formula & space group & system & functional & remark & calculated band gap [eV] & lab value \\
\hline
W₂S₃Te & P3m1 & ordered P3m1 structure with 20% unlike-atom pairs & DFT (LDA) & - & 0.52 & - \\
WMoTe₄ & - & 2D sheet, uniaxial strain of +6% parallel to the shortest primitive vector & HSE03 & - & 1.11 & - \\
InF₃ (indium fluoride) & P3̄m1 & - & hybrid DFT (HSE06) & - & 5.46 & InF3 (R-3c): band gap 8.2 eV \\
rutile tin dioxide & P4₂/mnm & - & DFT (r2SCAN) & - & 1.58 & band gap 3.6 eV (300 K, optical) \\
Ga4As3Sb & Cm & - & DFT-PBE & - & 0.00 & GaAs0.75Sb0.25 (alloy, F-43m): band gap 1.08 eV (film, 300 K, photoemission) \\
RbAu (rubidium auride) & Pm3̄m & -4.5% isotropic strain within the (001) plane & WC & - & 0.00 & - \\
Ti₂TaVSi₄ & Pmmm & uniaxially strained by +2.4% along [100] & rSCAN & - & 0.00 & - \\
ZnSnO3 & R3m & +2.4% biaxial strain in the (0001) plane, other dimensions held & r²SCAN+rVV10 & - & 0.39 & unstrained ZnSnO3 (R-3): optical gap 3.7 eV (at an unstated temperature, by optical absorption) \\
TlGaSeTe & P6̄m2 & - & DFT (r2SCAN) & - & 0.00 & - \\
AlSb (aluminum antimonide) & F4̄3m & - & GW (G0W0 from PBE) & - & 1.65 & band gap 1.65 eV (indirect) \\
W₂MoO₉ & Cmmm & [010], [100] shear strain component = +2.25% & DFT-PBE & doubtful: the gap is so narrow that the bands may be crossed or inverted & 0.12 & - \\
InGa3Se3S & P3m1 & -1.6% biaxial strain in the (0001) plane & HSE06@PBE & - & 1.79 & - \\
BaPbTi₂O₆ & Pm & -1.5% equibiaxial strain in (001), other strain components zero & DFT-PBEsol & - & 1.70 & - \\
Bi₂Te₃ (bismuth telluride) & R3̄m & +0.5% isotropic strain within the (0001) plane & PBE+D3(BJ) & - & 0.21 & unstrained Bi2Te3 (R-3m): band gap 0.13 eV (298 K) \\
PbSnHfZrO₆ & F4̄3m & - & DFT-PBEsol & - & 1.97 & - \\
YGe₃ & Cmcm & -2% isotropic strain within the (001) plane & DFT (r2SCAN) & - & 0.00 & - \\
ZnGaPS & R3m & -1.5% isotropic strain within the (0001) plane & DFT-PBEsol & - & 1.65 & - \\
Li₇Ag₂N₃ & R3̄m & [11̄00], [0001] shear strain component = +3.6% & PBE0@PBE & - & 2.19 & - \\
Mn (manganese) & Fm3̄m & - & PBE+SOC & doubtful & 0.00 & Mn (phase not stated): band gap 0 eV (a metal, no gap) \\
8H-SiC & P63mc & started as P63mc (form 1) & HSE06@PBE & - & 2.68 & band gap 2.86 eV (8H, indirect, exciton gap) \\
TiWC & P3m1 & at 10 GPa & DFT-PBEsol & - & 0.00 & - \\
LaYAl2O6 & R32 & - & DFT-PBE & - & 4.71 & - \\
In₄AsSb₃ & P4̄m2 & at a pressure of 3 GPa & DFT-PBE & - & 0.00 & - \\
Pb₂ZrTiO₆ (PZT 50/50) & I4mm & - & DFT (r2SCAN) & doubtful: it relaxed to a cell whose proportions differ from the given one's by over 8% & 2.56 & - \\
3R-molybdenum disulfide & - & uniaxially strained by +0.8% along [112̄0] & non-SCC DFTB+LJ (tight binding) & - & 1.71 & - \\
TiOF₂ (titanium oxyfluoride) & P4/mmm & - & DFT (LDA) & - & 2.07 & TiOF2 (cubic, Pm-3m): band gap 2.97 eV (powder, UV-Vis diffuse reflectance) \\
vacancy-ordered double perovskite Cs2TeCl6 & Fm-3m & +2% biaxial strain in the (001) plane & DFT (r2SCAN) & - & 2.89 & unstrained Cs2TeCl6 (Fm-3m): optical gap 2.51 eV (powder, optical absorption edge) \\
TiSiO₄ (titanium orthosilicate) & Cmmm & uniaxial ε_[100] = +2.4%, ε⊥ = 0 & DFT (LDA) & - & 1.05 & - \\
Ni₅AuSn₂ & Amm2 & at a pressure of 5 GPa & DFT (r2SCAN) & - & 0.00 & - \\
InAlN₂ & P3m1 & - & GW (G0W0 from LDA) & - & 1.86 & Al0.5In0.5N (alloy, wurtzite, P63mc): optical gap 2.56 eV (film, sputtered on sapphire, degenerate n-type 10^20-10^21 cm-3, Burstein-Moss shifted) \\
MgO (magnesium oxide) & P4₂/mnm & - & PBE0@PBE & - & 5.80 & MgO (rock-salt, Fm-3m): band gap 7.8 eV (approximate) \\
WS₂ (tungsten disulfide) & P6₃/mmc & +3.6% equibiaxial strain in (0001), other strain components zero & DFT (LDA) & - & 0.54 & unstrained WS2 (layer-type, P63/mmc): band gap 1.35 eV \\